{"compound": "intermetallic CeCo2Al3", "space_group": "P6/mmm", "method": "LDA", "net spin moment [μ_B/atom]": 0.00}
{"compound": "lanthanum tin nitride La6Sn3N2", "space_group": "I4/mmm", "method": "PBEsol", "E_form [eV atom⁻¹]": -1.03}
{"compound": "SnGeSSe3", "space_group": "P3m1", "system": "+1.6% biaxial strain in the (0001) plane", "method": "LDA", "computed band gap Eg [eV]": 0.00}
{"compound": "SrCu2SiS4", "space_group": "I-42m", "method": "evGW@r²SCAN", "computed direct band gap [eV]": 2.615, "50th-percentile optical transition energy [eV]": 7.293, "experimental value": "SrCu2SiS4 (P31): smallest direct gap = 3.4 eV (powder, diffuse reflectance)"}
{"compound": "Li2GeI4", "space_group": "I4/mmm", "method": "SCAN", "remark": "doubtful: it includes the strain energy of another functional's geometry", "E_form [eV atom⁻¹]": -0.85}
{"compound": "lithium aluminum zirconium oxide LiAlZr2O6", "space_group": "Pmm2", "method": "r²SCAN", "electron effective mass [m_0]": 0.57}
{"compound": "Mg2SbN3", "space_group": "C2/c", "method": "rev-vdW-DF2", "computed direct band gap [eV]": 1.406}
{"compound": "Pb5ZnSe6", "space_group": "C2/m", "system": "+2% uniaxial strain along [001]", "method": "vdW-DF2", "harmonic mean of the directional hole effective masses [m_0]": 0.330}
{"compound": "W2VSe4Te2", "space_group": "P3m1", "method": "PBEsol", "density of states within about 0.2 eV of the Fermi energy [states/eV per atom]": 0.206, "spin polarisation near the Fermi level [%]": -29.59, "max. atomic spin moment ms [Bohr magnetons]": 1.080}
{"compound": "CsBrF2", "space_group": "P63/mmc", "method": "SOGGA11-X", "computed band gap Eg [eV]": 7.09}
{"compound": "lanthanum nickel oxide La2NiO4", "space_group": "I4/mmm", "method": "r²SCAN+rVV10", "net spin moment [μ_B/atom]": 0.00}
{"compound": "niobium vanadium carbide NbV2C", "space_group": "Cmcm", "method": "PET-OMat-S (machine-learned potential)", "Hill-averaged shear modulus GH [GPa]": 137.3, "modulus of elasticity (Hill average) [GPa]": 347.5, "polycrystalline Poisson's ratio ν (Hill average)": 0.266, "isotropic aggregate VP [km/s]": 7.768, "transverse wave speed cT in a polycrystalline solid [km/s]": 4.387, "Debye temperature from elastic wave velocities [K]": 633.9}
{"compound": "nickel iron titanium oxide NiFe2TiO6", "space_group": "R3", "method": "HSE06", "net spin moment [μ_B/atom]": 0.40}
{"compound": "intermetallic FeMn", "space_group": "Pm-3m", "method": "r²SCAN", "net spin moment [μ_B/atom]": 1.51}
{"compound": "Ga2P2SnO8", "space_group": "P-3", "method": "BEEF-vdW", "average volume per atom [Å³ per atom]": 15.7}
{"compound": "lithium tantalum oxide LiTaO3", "space_group": "Pnma", "method": "HSE06", "computed band gap Eg [eV]": 4.16, "experimental value": "LiTaO3 (R3c): band gap = 4.8 eV (powder, UV-vis diffuse reflectance)"}
{"compound": "PdNiInSn", "space_group": "P4mm", "method": "r²SCAN", "E_form [eV atom⁻¹]": -0.19}
{"compound": "InGaSSe", "space_group": "Pmn21", "system": "(001) plane strained biaxially by +1%", "method": "PBEsol", "remark": "doubtful: it relaxed to a cell whose proportions differ from the given one's by over 8%", "electron effective mass [m_0]": 0.22}
{"compound": "In7GaTe3Se5", "space_group": "P3m1", "system": "under 4.5 GPa pressure", "method": "PBEsol0", "computed band gap Eg [eV]": 1.29}
{"compound": "Ti2Sn", "space_group": "P63/mmc", "method": "r²SCAN", "unit-cell edge length a [Å]": 4.730, "cell parameter along the c axis [Å]": 5.621, "mass per unit volume [g/cm^3]": 6.540, "mean NN distance [Å]": 2.757, "shortest center-to-vertex distance in the Ti coordination polyhedron [Å]": 2.731, "longest Ti bond length in the first coordination shell [Å]": 3.071, "experimental value": "a = 4.65 Å (hP6)"}
{"compound": "beryllium cadmium telluride BeCd4Te5", "space_group": "I-4", "method": "LDA", "electron effective mass [m_0]": 0.08}
{"compound": "C8H14O6Se2", "space_group": "P-1", "method": "PBEsol+D3", "average volume per atom [Å³ per atom]": 8.6}
{"compound": "Sr2HfBiO6", "space_group": "P21/c", "method": "PBEsol", "average volume per atom [Å³ per atom]": 14.4}
{"compound": "Ag7In", "space_group": "Fm-3m", "method": "vdW-DF-C09", "remark": "without LO-TO splitting", "top zone-centre optical mode [cm^-1]": 189}
{"compound": "SiC2N4", "space_group": "Pn-3m", "system": "(111) plane strained biaxially by +3.6%", "method": "GW (G₀W₀@HSE06)", "energy at which optical absorption first reaches 10 per micrometre [eV]": 7.738, "reflectance at 589 nm [%]": 4.410, "optical constant n at 589 nm": 1.532, "extinction coefficient at 589 nm": 0.000, "optical constant n at 193 nm": 1.790, "extinction coefficient at 193 nm": 0.000}
{"compound": "hafnium niobium molybdenum arsenide HfNb2MoAs4", "space_group": "Pmm2", "method": "PBEsol", "average volume per atom [Å³ per atom]": 17.3}
{"compound": "Pb2SnMgTe4", "space_group": "C2/m", "method": "PBEsol", "harmonic mean of the directional hole effective masses [m_0]": 0.138}
{"compound": "intermetallic Nb4Al", "space_group": "Fmmm", "method": "PET-OMAD-S (machine-learned potential)", "average volume per atom [Å³ per atom]": 17.2}
{"compound": "intermetallic InGa2", "space_group": "I4/mmm", "method": "HSEsol", "remark": "doubtful: the k-mesh, or the interpolation on it, may be too coarse", "density of states within about 0.2 eV of the Fermi energy [states/eV per atom]": 0.305, "average electron speed at the Fermi level [10⁵ m/s]": 13.52}
{"compound": "BaMgSeSO8", "space_group": "R3", "system": "under 10 GPa pressure", "method": "CHGNet 0.3.0 (machine-learned potential)", "average volume per atom [Å³ per atom]": 11.9}
{"compound": "ZrTaSe2Te2", "space_group": "P-3m1", "method": "HSE06+D3(BJ)", "elastic stiffness coefficient c33 [GPa]": 80.50, "elastic stiffness coefficient c44 [GPa]": 32.38, "polycrystalline Poisson's ratio ν (Hill average)": 0.176}
{"compound": "intermetallic V3Mo4", "space_group": "I4/mmm", "method": "r²SCAN-L", "density of states within about 0.2 eV of the Fermi energy [states/eV per atom]": 0.631}